DFT results

Within SCAN, Li2AlH5 in P4/mmm is found to have a calculated band gap of 1.86 eV.
CsIO6Pb in P312 (at 5 GPa) was studied in DFT (r2SCAN) (remark: without LO-TO splitting), where its highest Γ-point phonon frequency equals 697 1/cm.
Within r2SCAN+rVV10, ordered Ni2Ge0.5Si0.5 in P4/mmm is found to have a density of states N(E) averaged over approximately E_F ± 0.2 eV of 0.363 states/eV per atom.
AlLuO6Y2 in R-3 was studied in DFT (PBEsol), where its static dielectric constant equals 18.3.
ordered NaSn0.5Ge0.5Cl3 in R3 was studied in hybrid DFT (HSE06) (remark: without LO-TO splitting), where its highest Γ-point phonon frequency equals 303 1/cm.
When LiInSe2 (Pna21) is measured, the band gap is 2.83 eV (298 K). Within evGW0@r2SCAN, chalcopyrite lithium indium diselenide is found to have a calculated band gap of 3.13 eV.
HgIn4SSb4 in R3m was studied in DFT (r2SCAN), where its wavenumber of the lowest-lying optical phonon at the Brillouin zone centre (negative if imaginary) equals 10.64 1/cm.
Within PBEsol+DMFT, Mg3NiO4 in Pm-3m (+3% [110] uniaxial strain) is found to have a largest lasting magnetic moment of any d shell in the paramagnetic regime of 1.878 Bohr magnetons and a largest instantaneous d-shell magnetic moment of 1.909 Bohr magnetons.
Measurements on PdSe2 (Pbca) at ambient pressure find a volume of 21.20 Å³/atom (diffraction). 1T-palladium diselenide (at 20 GPa) was studied in HSE12s, where its mean atomic volume equals 16.5 Å³/atom.
Within DFT (PBEsol), Ag2AuNb in I4/mmm is found to have a formation energy per atom of 0.21 eV per atom.
SrPd7 in Fm-3m was studied in DFT-LDA, where its formation energy per atom equals -0.16 eV per atom.
Within AM05, Mg3RhSc2 in P4/mmm (remark: doubtful) is found to have a density of states N(E) averaged over approximately E_F ± 0.2 eV of 0.532 states/eV per atom.
When unstrained Zr2CS (P63/mmc) is measured, the volume is 15.12 Å³/atom (diffraction). Within PET-OMat-S (machine-learned potential), Zr2CS MAX phase in P63/mmc (+1.5% biaxial strain in the (10-10) plane) is found to have a mean atomic volume of 15.8 Å³/atom.
Nb4GaSi in I422 (on the lattice of Zr4GaSi) was studied in DFT (r2SCAN) (remark: without LO-TO splitting), where its highest Γ-point phonon frequency equals 283 1/cm.
YCu4Zn2 in I4/mmm (+1.5% biaxial strain in the (001) plane) was studied in r2SCAN+SOC, where its mean atomic volume equals 14.7 Å³/atom.
F6NO2Pt in Cmmm (at 3 GPa) was studied in rVV10 (remark: without LO-TO splitting), where its highest Γ-point phonon frequency equals 2318 1/cm.